1. CaLaFeO4 (Aem2): r2SCAN+U volume 13.1 Å³/atom
2. LiHfZr₃Cl₄ (R3̄m, no. 166): r2SCAN+D4 volume 21.1 Å³/atom
3. Cs3GaF6 (C2/m): r2SCAN+rVV10 volume 20.2 Å³/atom; vs lab value: Cs3GaF6 (Fm-3m): volume = 21.08 Å³/atom (diffraction)
4. La₂CoGaO₆ (R3̄, no. 148): r²SCAN volume 11.3 Å³/atom
5. KCrBr₃ (Pnma, no. 62): HSE volume 30.3 Å³/atom
6. CaCu(CO₃)₂ (P2₁/c, no. 14): r²SCAN volume 10.8 Å³/atom
7. ScBC (Pmmm): r²SCAN volume 9.0 Å³/atom
8. Nd3Zn3Ge4 (I-43d): r2SCAN+rVV10 volume 21.1 Å³/atom
9. Nb₃P₇ (Cm, no. 8): r²SCAN volume 16.1 Å³/atom
10. CeRh2Si (Cmcm): r²SCAN volume 18.2 Å³/atom; vs lab value: volume = 18.22 Å³/atom (diffraction)
11. Tl2Te3 (I41md): r²SCAN volume 44.5 Å³/atom; vs lab value: Tl2Te3 (Cc): volume = 32.91 Å³/atom (diffraction)
12. Na₂O (I4/mmm, no. 139): r²SCAN volume 13.8 Å³/atom; vs lab value: Na2O (Fm-3m): volume = 14.25 Å³/atom (diffraction)
13. Lu₅Rh₃ (P6₃/mcm, no. 193): r²SCAN volume 21.5 Å³/atom
14. CaIr2B (P6222): GGA-PBE volume 15.9 Å³/atom
15. Li₂PdO₃ (C2/m, no. 12): r²SCAN volume 9.0 Å³/atom
16. Ca3LaBi3 (R3c): GGA-PBE volume 33.4 Å³/atom
17. Cs₂PbCrCl₆ (I4/m, no. 87): r2SCAN+rVV10 volume 30.0 Å³/atom
18. K₄SnTe₄ (P4̄2₁c, no. 114): GGA-PBE volume 44.3 Å³/atom
19. Pb₂BiSbO₆ (R3, no. 146): r2SCAN+rVV10 volume 15.1 Å³/atom
20. AgRuF₆ (P4₂/mcm, no. 132): GGA-PBE volume 15.0 Å³/atom
21. Cs9Ni8O17 (Imm2): r2SCAN+U volume 22.4 Å³/atom
22. YCoBN (P4/nmm): GGA-PBE volume 11.3 Å³/atom
23. Hg₄OF₆ (Fd3̄m, no. 227): r²SCAN volume 15.4 Å³/atom; vs lab value: Hg4OF6 (P63mc): volume = 14.19 Å³/atom (diffraction)
24. ReOsAl₂ (P4/nmm, no. 129): r²SCAN volume 13.9 Å³/atom